{"compound": "AuNaRbSb", "space_group": "Ama2", "method": "PBEsol", "polycrystalline shear wave velocity [km s⁻¹]": 1.048, "Debye temperature from elastic wave velocities [K]": 111.4}
{"compound": "ordered ZnSe₀.₅S₀.₅", "space_group": "P4̄m2", "system": "SL with (m, n) = (4, 4)", "method": "vdW-DF-C09", "volume [Å³ per atom]": 21}
{"compound": "Mg2ZnCdPt2O8", "space_group": "Imm2", "system": "+1% uniaxial strain along [010], other dimensions held", "method": "PBEsol", "minimum optical phonon frequency ω_min at the Γ point (imaginary modes negative) [cm⁻¹]": 104.4}
{"compound": "Rh₂W₅Ta", "space_group": "P4̄m2", "method": "PBEsol", "formation energy per atom [eV/atom]": 0.0}
{"compound": "CaAuLi", "space_group": "Imm2", "system": "on the lattice of CaAuAg", "method": "PBEsol", "remark": "without LO-TO splitting", "highest phonon wavenumber at q = 0 (without LO–TO splitting) [cm⁻¹]": 348}
{"compound": "CaMgBiI", "space_group": "R-3m", "method": "rVV10", "volume [Å³ per atom]": 35}
{"compound": "MoO₃-II", "space_group": "P2₁/m", "system": "-0.75% strain applied along the [001] axis", "method": "HSE06", "calculated VBM–CBM gap [eV]": 3.3, "expt.": "unstrained MoO3 (orthorhombic alpha-MoO3, Pnma): band gap = 3.2 eV"}
{"compound": "MnK₂H₅", "space_group": "P4/mmm", "method": "mBEEF", "remark": "not the ground state", "largest single-site spin moment (m_max) [μB]": 3.506}
{"compound": "GaMg₃Ba₂", "space_group": "R3̄m", "method": "HSEsol", "calculated VBM–CBM gap [eV]": 0.0}
{"compound": "Ru₃TiB", "space_group": "Pm3̄m", "method": "PBEsol", "minimum optical phonon frequency ω_min at the Γ point (imaginary modes negative) [cm⁻¹]": 116.4, "electron-phonon mass enhancement parameter λ": 0.267, "electronic MFP λ_e (T = 300 K) [nm]": 9.207}
{"compound": "Zn₃Cd₄S₆Se", "space_group": "R3m", "system": "(0001) in-plane biaxial strain of +0.5%", "method": "Stillinger-Weber (force field)", "volume [Å³ per atom]": 23}
{"compound": "CaSrSb", "space_group": "I4/mmm", "method": "PBEsol", "remark": "without LO-TO splitting", "highest phonon wavenumber at q = 0 (without LO–TO splitting) [cm⁻¹]": 213}